Computed values

Task: estimate the r2SCAN result for tetragonal Ba₂SrLa₃Ca₆ (I4mm).
Answer: lowest zone-center optical phonon frequency (negative if imaginary) 44.29 cm⁻¹

Q: What does PBEsol give for monoclinic CuWS₄ (P2/c) (remark: without LO-TO splitting)?
A: The ω_max(Γ) is 416 cm⁻¹.

Q: What does PBEsol give for tetragonal TaMo₂ (P4/mmm)?
A: The room-temperature resistivity is 4.6 μΩ cm.

Task: estimate the LDA result for Sc6Bi3TeSe2 (C2/m).
Answer: DOS near EF (about ±0.4 eV) 0.553 states/eV per atom

Q: What does r2SCAN give for trigonal MgLaCuP₂ (P3m1) (-2.4% biaxial strain in the (11-20) plane)?
A: The calculated direct gap Eg,dir is 1.364 eV.

Q: What does HSE06 give for Ta2Ni (Fmmm)?
A: The cell volume per atom is 15.4 Å³ per atom.
When Ta2Ni (I4/mcm) is measured, the volume is 15.69 Å³/atom (diffraction).

Q: What does PBEsol+DMFT give for rhombohedral HfNb₂Si₂C₅ (R3m)?
A: The largest long-lived d-shell local moment in the paramagnetic state is 0.104 μB, the largest instantaneous d-electron local moment is 1.619 μB and the mass enhancement m*/m is 1.050.

Q: What does HSE06 give for rhombohedral YGaH₆ (R-3m) (+1% biaxial strain in the (0001) plane) (remark: without LO-TO splitting)?
A: The ω_max(Γ) is 1646 cm⁻¹.

Q: What does LDA give for K2MgH3F (Immm) (+1% biaxial strain in the (001) plane)?
A: The ΔE vs. the undeformed cell is 0.560 meV atom⁻¹ and the ⟨σ∥⟩ (tension positive) is 0.804 GPa.

Q: What does HSE06 give for hexagonal Sr₅Mg (P-6m2)?
A: The calculated band gap Eg is 0.00 eV.

Task: estimate the r2SCAN result for orthorhombic KRbLi₂I₄ (Amm2).
Answer: average distance from K to its 6 nearest neighbors 3.620 Å

Q: What does r²SCAN+SOC give for YRuIrGa2 (I-4m2)?
A: The enthalpy of formation is -0.65 eV per atom.

Task: estimate the r²SCAN+rVV10 result for cubic CdSn (Pm-3m) (on the lattice of InSn).
Answer: calculated band gap Eg 0.00 eV

Q: What does r2SCAN give for trigonal Zn₄STe₃ (P3m1)?
A: The enthalpy of formation is -0.61 eV per atom.

Q: What does AM05+U give for tetragonal VTl₂F₄ (I4/mmm)?
A: The net magnetic moment μ is 0.43 μB per atom.

Task: estimate the LC-ωPBE result for tetragonal AgHg₂BSe₄ (I-4) (+0.8% biaxial strain in the (001) plane).
Answer: calculated direct gap Eg,dir 4.998 eV

Q: What does HSE06 give for TaPt (Pmma)?
A: The cell volume per atom is 16.1 Å³ per atom.

Q: What does r2SCAN give for hexagonal MgCuGa (P-62m) (on the lattice of MgCuAl)?
A: The DOS near EF (about ±0.2 eV) is 0.302 states/eV per atom.

Q: What does r2SCAN give for BaAl (Pm-3m)?
A: The cell volume per atom is 36.1 Å³ per atom.

Task: estimate the rSCAN result for tetragonal Sr₄BaTe₅ (I4/mmm) (remark: doubtful: it includes the strain energy of another functional's geometry).
Answer: enthalpy of formation -2.02 eV per atom

Task: estimate the HSE06 result for trigonal ZrTi₃S₇Se (P3m1) (on the lattice of ZrSn3S7Se).
Answer: calculated direct gap Eg,dir 0.860 eV

Q: What does HISS give for cubic TiMnCoSn (F-43m)?
A: The cell volume per atom is 13.3 Å³ per atom.

Task: estimate the revM06 result for tetragonal SrGeN₂ (I-42d).
Answer: calculated band gap Eg 5.86 eV

Q: What does r2SCAN give for cubic HgYAuGa (F-43m) (on the lattice of MgYAuGa) (remark: doubtful)?
A: The Fermi velocity averaged over the Fermi surface is 9.349 10⁵ m/s.

Q: What does r2SCAN give for LaZnAuAg (R3m)?
A: The enthalpy of formation is -0.44 eV per atom.

Q: What does PBEsol give for monoclinic CsRbAuF₆ (Cm) (remark: doubtful: the average over energy may be far from the value at the Fermi level itself, and can even change the other way)?
A: The DOS near EF (about ±0.2 eV) is 0.591 states/eV per atom.

Q: What does PBEsol give for Cd2SnS2Te (P3m1)?
A: The calculated band gap Eg is 0.33 eV.

Task: estimate the optPBE-vdW result for tetragonal AlVGe (P4/nmm).
Answer: DOS near EF (about ±0.2 eV) 0.721 states/eV per atom

Q: What does HSE06 give for trigonal ZnSnSeO₆ (P312)?
A: The calculated direct gap Eg,dir is 3.032 eV.

Task: estimate the vdW-DF3-opt2 result for RbBaCO3F (P-6m2) (remark: doubtful: the cell is unstable against strain in DFT).
Answer: single-crystal elastic constant C44 10.56 GPa, Poisson's ratio νH in the Hill approximation 0.348, polycrystalline P-wave velocity 3.998 km s⁻¹, shear sound speed (polycrystalline) 1.931 km s⁻¹ and Debye temperature (elastic) 242.4 K

Task: estimate the PBEsol+D3(BJ) result for AuGaSe2 (P-4m2).
Answer: enthalpy of formation -0.20 eV per atom

Q: What does LDA give for cubic LaYPdZn (F-43m)?
A: The cell volume per atom is 22.2 Å³ per atom.